CsIO3 (R3m) / r²SCAN (remark: without LO-TO splitting) / highest Γ-point phonon frequency: 772 cm-1
Ta2Co9Ni (P4/mmm) / EAM (force field) (remark: without LO-TO splitting) / highest Γ-point phonon frequency: 298 cm-1
beta-InSe (P63/mmc), pressurized to 1 GPa / r2SCAN+D3(BJ) (remark: without LO-TO splitting) / highest Γ-point phonon frequency: 234 cm-1; vs measured: InSe (P63/mmc) at ambient pressure: highest zone-centre phonon 227 cm⁻¹ (micro-Raman at room temperature)
Pr2Hf2O5S2 (I4/mmm) / MACE-MPA-0 (machine-learned potential) (remark: without LO-TO splitting) / highest Γ-point phonon frequency: 822 cm-1
rhombohedral intermetallic CoPd2Pt4 (R3m) / EAM (force field) (remark: without LO-TO splitting) / highest Γ-point phonon frequency: 248 cm-1
orthorhombic intermetallic Nb5Cd (Cmmm) / HSE (remark: without LO-TO splitting) / highest Γ-point phonon frequency: 247 cm-1
tetragonal intermetallic Ti5Mo4Al (P4/mmm) / EAM (force field) (remark: without LO-TO splitting) / highest Γ-point phonon frequency: 269 cm-1
trigonal B4P3As (P3m1) / PET-OMat-S (machine-learned potential) (remark: without LO-TO splitting) / highest Γ-point phonon frequency: 771 cm-1